| formula | space group | case | experiment | functional | remark | result |
|---|---|---|---|---|---|---|
| ZnAl2GeO6 | P-3m1 | - | - | rVV10 | - | calculated energy band gap 0.0 eV |
| rock-salt GaN | - | +2% uniaxial strain along [001] | - | PET-OMAD-S (machine-learned potential) | - | total energy per atom referenced to zero strain 2.684 meV/atom; stress along the uniaxial loading direction (positive for tension) 4.415 GPa |
| monoclinic ordered Sr0.5Ca0.5S2 | P2/c, monoclinic | - | - | DD-r2SCANH | - | calculated energy band gap 3.2 eV |
| trigonal TiReS3Se | P3m1, trigonal | - | - | HSE06+D3(BJ) | - | DOS near EF (about ±0.2 eV) 0.341 states/eV per atom; spin polarization P close to the Fermi level 83.33 %; maximum site-projected spin moment 0.583 μ_B |
| monoclinic MgIn2S2Te2 | C2, monoclinic | - | - | PBEsol | - | formation energy from the elements -0.6 eV/atom |
| tetragonal Pd2PtSn | P4/mmm, tetragonal | -4.5% biaxial strain in the (001) plane | - | HSE06 | - | DOS near EF (about ±0.2 eV) 0.159 states/eV per atom; mean Fermi velocity ⟨vF⟩ 3.871 10⁵ m/s; total energy per atom referenced to zero strain 63.56 meV/atom; mean biaxial stress (tension positive) -15.61 GPa |
| tetragonal BAl4As4Sb | I-4m2, tetragonal | - | - | PBEsol | - | Debye temperature (elastic) 372.6 K |
| tetragonal Ti5Fe | P4/mmm, tetragonal | - | - | r2SCAN | - | formation energy from the elements 0.0 eV/atom |
| trigonal TeP2O6F2 | P-3, trigonal | -0.5% biaxial strain in the (0001) plane | - | r2SCAN+D4 | - | calculated Eg^dir 4.356 eV |
| HfTaB4 | Immm | - | - | MACE-MPA-0 (machine-learned potential) | - | min. optical phonon freq. at Γ (imag. as negative) 123.9 cm-1 |
| monoclinic ordered In2S0.5Se0.5 | C2/m, monoclinic | +2% biaxial strain in the (001) plane | - | HSE06 | - | atomic volume 27 Å3/atom |
| tetragonal AgCuCdSiSe4 | I-4, tetragonal | - | - | PET-OMat-S (machine-learned potential) | - | atomic volume 25 Å3/atom |
| trigonal Sc3Zn2Ge | P-3m1, trigonal | - | - | PET-MAD-S 1.6 (machine-learned potential) | - | min. optical phonon freq. at Γ (imag. as negative) 102.8 cm-1 |
| rhombohedral SrCu4P2 | R-3m, rhombohedral | - | - | HSE06 | - | bulk elastic modulus 89 GPa |
| orthorhombic GaAl3AsP2Sb | Amm2, orthorhombic | - | - | LAK | doubtful: the cell isn't fully relaxed | electron effective mass m* 0.15 m_0 |
| MoSnO4 | P213 | +3% biaxial strain in the (001) plane, other dimensions held | - | LDA | - | calculated Eg^dir 3.051 eV |
| tetragonal Ag2GaBS4 | I-4, tetragonal | - | - | PET-OMAD-S (machine-learned potential) | - | bulk elastic modulus 82 GPa |
| hexagonal CaCdSn | P63mc, hexagonal | - | - | MACE-MPA-0 (machine-learned potential) | without LO-TO splitting | highest Γ-point phonon frequency 176 cm-1 |
| HfZrRu2Sb2 | P-4m2 | -1.2% uniaxial strain along [110] | - | r2SCAN | - | calculated energy band gap 0.0 eV |
| orthorhombic Ga3AlPSb3 | Pmm2, orthorhombic | - | - | r2SCAN | without LO-TO splitting | highest Γ-point phonon frequency 371 cm-1 |
| hexagonal SrTe | P63/mmc, hexagonal | - | SrTe (Fm-3m): smallest direct gap 3.6 eV (optical spectroscopy) | GW (G0W0@r2SCAN) | - | calculated energy band gap 3.2 eV |
| orthorhombic Mn2OsSi | Pmmm, orthorhombic | on the lattice of Mn2FeSi | - | PET-OMat-S (machine-learned potential) | without LO-TO splitting | highest Γ-point phonon frequency 454 cm-1 |
| monoclinic Cu2ZnGeS3Te | Cm, monoclinic | +3% shear strain between [001] and [010] | - | r2SCAN | - | min. optical phonon freq. at Γ (imag. as negative) 71.32 cm-1 |
| orthorhombic Cd3Se2Te | Pmm2, orthorhombic | on the lattice of Hg3Se2Te | - | M05 | - | calculated Eg^dir 2.320 eV |